{"formula": "SbGaNAs", "sg": "Pmm2", "xc": "MACE-MPA-0 (machine-learned potential)", "lowest optical phonon at the zone centre (negative if imaginary) [cm⁻¹]": -99.78}
{"formula": "GaAlO3", "sg": "P21", "xc": "GLLB-SC", "electron effective mass [m_e]": 0.47}
{"formula": "monoclinic La₃YO₆", "sg": "Cm", "case": "(001) plane strained biaxially by +2%, remaining dimensions unchanged", "xc": "PBEsol", "mean distance to the nearest neighbour [Å]": 2.345, "shortest distance from Y to its first shell of neighbours [Å]": 2.223, "longest distance from Y to its first shell of neighbours [Å]": 2.827}
{"formula": "Sn₃S₂Se₄", "case": "isolated sheet", "xc": "HSE06", "remark": "doubtful", "electron affinity [eV]": 5.1}
{"formula": "cubic Ba₂ZrSnO₆", "sg": "Fm3̄m", "case": "external pressure of 8 GPa", "xc": "PBE", "remark": "doubtful: it includes the strain energy of another functional's geometry", "enthalpy relative to the P4/mmm structure [meV/atom]": -7.99}
{"formula": "MoSSe", "sg": "P-6m2", "case": "-0.75% biaxial strain in the (0001) plane", "xc": "PET-OMat-S+D3(BJ) (machine-learned potential)", "energy relative to the unstrained cell [meV/atom]": 1.545, "mean in-plane stress, positive in tension [GPa]": -1.820}
{"formula": "VPt2Se6", "sg": "P-3m1", "xc": "rev-vdW-DF2", "density [g/cm³]": 8.108, "mean distance to the nearest neighbour [Å]": 2.530, "lattice constant a [Å]": 3.696, "lattice constant c [Å]": 15.84, "mean distance from the Pt site to its 6 nearest neighbours [Å]": 2.519}
{"formula": "hexagonal WMo₃S₆Se₂", "sg": "P6̄m2", "case": "under uniaxial strain of +2.25% in the [112̄0] direction", "xc": "GFN1-xTB (tight binding)", "electron effective mass [m_e]": 0.80}
{"formula": "monoclinic K₂LaScTe₄", "sg": "C2/m", "xc": "PBEsol", "density [g/cm³]": 4.646, "mean distance to the nearest neighbour [Å]": 3.114, "lattice constant a [Å]": 16.35, "lattice constant b [Å]": 4.439, "lattice constant c [Å]": 7.706, "β of the conventional cell [°]": 99.15}
{"formula": "beta-NaFeO2-type LiInSe₂", "measured": "band gap 2.83 eV (300 K, UV-vis-NIR transmission)", "xc": "LDA", "computed band gap [eV]": 1.7}
{"formula": "orthorhombic LaAu", "sg": "Cmcm", "case": "external pressure of 0.5 GPa", "xc": "PBEsol", "longest distance from Au to its first shell of neighbours [Å]": 3.192, "change in volume [%]": -0.674}
{"formula": "wurtzite BN", "case": "under uniaxial strain of +2% in the [112̄0] direction", "measured": "unstrained BN (hexagonal, P63/mmc): highest zone-centre phonon 1370 cm⁻¹ (Lorentz oscillator parameters from literature infrared data)", "xc": "PBEsol", "remark": "without LO-TO splitting", "highest zone-center phonon [cm-1]": 1107}
{"formula": "B11 ZrAg", "xc": "PBE", "remark": "doubtful: it includes the strain energy of another functional's geometry", "formation energy [eV/atom]": -0.1}
{"formula": "monoclinic GeSSe", "sg": "P2₁/m", "xc": "r²SCAN", "remark": "doubtful: it includes the strain energy of another functional's geometry", "formation energy [eV/atom]": -0.2}
{"formula": "monoclinic Li₄TaFe₃O₈", "sg": "P2", "xc": "PBE+U", "lattice constant a [Å]": 5.207, "lattice constant b [Å]": 6.171, "lattice constant c [Å]": 5.207, "β of the conventional cell [°]": 108.9}
{"formula": "Mo₂Co₃Si Laves phase", "xc": "PBE", "largest spin moment on one atom [μB]": 0.000}
{"formula": "cubic CdZn₂Sn", "sg": "F4̄3m", "xc": "PW91", "mean Fermi velocity [10⁵ m/s]": 10.68}
{"formula": "double perovskite MgLa₂TiO₆", "case": "external pressure of 9 GPa", "xc": "vdW-DF2", "hole mass (harmonic mean over directions) [m_e]": 1.191}
{"formula": "AlB2-type YB₂", "sg": "P6/mmm", "xc": "PBEsol", "elastic constant C13 [GPa]": 86.58, "elastic constant C33 [GPa]": 350.5, "elastic constant C44 [GPa]": 171.9, "Poisson's ratio (Hill average)": 0.144, "longitudinal speed of sound in a polycrystal [km/s]": 8.666, "transverse speed of sound in a polycrystal [km/s]": 5.588}
{"formula": "Ga2SbAs", "sg": "P-4m2", "xc": "PET-OMat-S (machine-learned potential)", "formation energy [eV/atom]": -0.2}
{"formula": "tetragonal MgZnO₂", "sg": "P4/mmm", "case": "-1.5% (001) biaxial strain", "measured": "MgZnO2 (alloy, P63mc): band gap 4.5 eV (film)", "xc": "GW (G0W0@PBE)", "computed band gap [eV]": 3.3}
{"formula": "tetragonal TiVO₄", "sg": "I4̄m2", "case": "+0.75% (110) biaxial strain", "xc": "PBEsol", "strain normal to the (110) plane [%]": -0.784}
{"formula": "monoclinic PtNi₃GeSi₃", "sg": "Pm", "case": "+1.2% (010) biaxial strain", "xc": "LDA", "density of states within about 0.2 eV of the Fermi level [states/eV per atom]": 0.333}
{"formula": "orthorhombic SnPbSi₂O₈", "sg": "Pmmm", "xc": "MACE-MPA-0 (machine-learned potential)", "shear modulus (Hill average) [GPa]": 110.2, "Young's modulus (Hill average) [GPa]": 281.6}